Calculated properties

With GGA-PBEsol, we obtain for LaNiAgSi2 (P4/nmm) a formation enthalpy of -0.71 eV/atom.

With OFR2, we obtain for Zr2Ge (P-62m) (remark: doubtful: it includes the strain energy of another functional's geometry) a formation enthalpy of -0.75 eV/atom.

Calculations on Pt4Zn3Ga (I4/mmm) with r²SCAN yield a formation enthalpy of -0.64 eV/atom.

In experiments on CdAs2 (I4122), the formation enthalpy is -23.4 kJ/mol (emf of a molten-salt cell). Calculations on CdAs2 (Pna21) with SCAN (remark: doubtful: it includes the strain energy of another functional's geometry) yield a formation enthalpy of -0.11 eV/atom.

Calculations on Y8Zn2In (C2/m) with r²SCAN yield a formation enthalpy of -0.26 eV/atom.

Calculations on NiAl4 (I4/mmm) with MACE-MPA-0 (machine-learned potential) yield a formation enthalpy of -0.26 eV/atom.

With AM05, we obtain for Cd2Zn3S4Se (I-4m2) (remark: doubtful: it includes the strain energy of another functional's geometry) a formation enthalpy of -0.64 eV/atom.

With GGA-PBEsol, we obtain for Zr3CoBi (P21/m) a formation enthalpy of -0.39 eV/atom.

With GGA-PBEsol, we obtain for Pb5SSe2Te2 (C2/m) (remark: doubtful: it relaxed to a cell whose proportions differ from the given one's by over 8%) a formation enthalpy of -0.47 eV/atom.

With MACE-MPA-0 (machine-learned potential), we obtain for Sc2Pd2Sn (R-3m) a formation enthalpy of -0.82 eV/atom.

Calculations on Zr2Pd2InSb (I-42d) with r²SCAN yield a formation enthalpy of -0.84 eV/atom.

With GAM, we obtain for BaSrAgBi (F-43m) (remark: doubtful: it includes the strain energy of another functional's geometry) a formation enthalpy of -0.39 eV/atom.

Calculations on K2MgGeS4 (I-42m) with SevenNet-l3i5 (machine-learned potential) yield a formation enthalpy of -1.05 eV/atom.

Calculations on ordered Hf2.5Ti0.5Rh4In (P2/m) with PET-OMAD-S (machine-learned potential) yield a formation enthalpy of -0.80 eV/atom.

With SCAN, we obtain for Ba2Y2AgAuTe6 (Amm2) (remark: doubtful: it includes the strain energy of another functional's geometry) a formation enthalpy of -1.43 eV/atom.

Calculations on Ta3V3SiGe2 (P-62m) with GGA-PBEsol yield a formation enthalpy of -0.47 eV/atom.

With r²SCAN, we obtain for Mg3RuPd2InGe2 (Amm2) a formation enthalpy of -0.43 eV/atom.

With HSE06, we obtain for Ca3MgO8 (R-3) a formation enthalpy of -1.92 eV/atom.

Calculations on ordered Mg0.5Zn0.5Te (Pna21) with OFR2 (remark: doubtful: it includes the strain energy of another functional's geometry) yield a formation enthalpy of -0.69 eV/atom.

Calculations on La3Pd (Cmcm) with HSE06 (remark: doubtful: it includes the strain energy of another functional's geometry) yield a formation enthalpy of -0.47 eV/atom.

Calculations on ordered W0.5Mo0.5SeTe (C2/m) with rev-vdW-DF2 yield a formation enthalpy of -0.36 eV/atom.

With r²SCAN, we obtain for Ti5Fe4Rh (P4/mmm) (remark: doubtful) a formation enthalpy of -0.37 eV/atom.

With r²SCAN, we obtain for SrNi3 (R-3m) a formation enthalpy of 0.04 eV/atom.

Calculations on MgLaPd2Ge2 (P-3m1) with optB86b-vdW (remark: doubtful: it includes the strain energy of another functional's geometry) yield a formation enthalpy of -0.80 eV/atom.

With r²SCAN, we obtain for BaAgCuS2 (Cmme) a formation enthalpy of -1.09 eV/atom.

With TM, we obtain for Pd7SnP2Te2 (I4/mmm) (remark: doubtful: it includes the strain energy of another functional's geometry) a formation enthalpy of -0.43 eV/atom.

Calculations on Mg2Nb2O7 (C2/m) with optPBE-vdW (remark: doubtful: it includes the strain energy of another functional's geometry) yield a formation enthalpy of -2.96 eV/atom.

Calculations on Co2Pd3Ni2 (R3m) with GGA-PBEsol yield a formation enthalpy of 0.09 eV/atom.

With GGA-PBEsol, we obtain for FePdPt3 (Cm) a formation enthalpy of -0.11 eV/atom.

With PET-OMat-S (machine-learned potential), we obtain for La5YIn6 (Immm) a formation enthalpy of -0.52 eV/atom.

Calculations on InGaAlSb3 (P3m1) with GGA-PBEsol yield a formation enthalpy of -0.09 eV/atom.

With MS-B86bl, we obtain for strontium trisulfide (Aea2) a formation enthalpy of -1.02 eV/atom.